First-principles data

r2SCAN run on A15 BiNb3 finished: cell length a = 5.351 Å, density = 10.57 g/cm3, mean distance to the closest neighbouring atom = 2.755 Å, mean separation ⟨d⟩ between bismuth and its 12 closest neighbors = 2.991 Å; vs experimental value: a = 5.32 Å (powder)
HSE06 run on RuLaGe3 (space group I4mm) finished: calculated band gap = 0.00 eV